DFT results

AuBr (P42/ncm) by r2SCAN+D4 → volume 27.9 Å³/atom; vs experimental value: volume 28.02 Å³/atom (diffraction)
Cu2Ga2Te3S (Fmm2) by r2SCAN+rVV10 → volume 24.5 Å³/atom
Ba2SrIn3 (P-3m1) by r2SCAN meta-GGA → volume 37.0 Å³/atom
ScPdZn (P-62m) by r2SCAN meta-GGA → volume 17.1 Å³/atom
Y2MgSbPo2 (P-3m1) by r2SCAN+rVV10 → volume 30.0 Å³/atom
Ba5Nb8O18 (P4/mmm) by r2SCAN meta-GGA → volume 13.6 Å³/atom
LiMg2Pt2 (Immm) by DFT (PBEsol) → volume 16.5 Å³/atom
BaTa2V2O11 (Cm) by r2SCAN meta-GGA → volume 15.7 Å³/atom
CsGaI4 (I-42m) by r2SCAN+rVV10 → volume 49.9 Å³/atom
MgBeTe2 (I-42d) by r2SCAN+rVV10 → volume 27.4 Å³/atom
γ-TiCu by r2SCAN meta-GGA → volume 14.1 Å³/atom; vs experimental value: volume 14.22 Å³/atom (diffraction)
LiAg (I41/amd) by optB86b-vdW → volume 15.9 Å³/atom; vs experimental value: LiAg (Pm-3m): volume 15.90 Å³/atom (diffraction)
B2 TaRu (Pm-3m) by r2SCAN meta-GGA → volume 15.8 Å³/atom; vs experimental value: volume 16.19 Å³/atom (diffraction)
BaCuScSe3 (Cmcm) by r2SCAN meta-GGA → volume 24.1 Å³/atom
Rb2ZrS4 (Pbca) by r2SCAN+rVV10 → volume 27.7 Å³/atom
LiBi2TaO6 (R3) by r2SCAN meta-GGA → volume 13.3 Å³/atom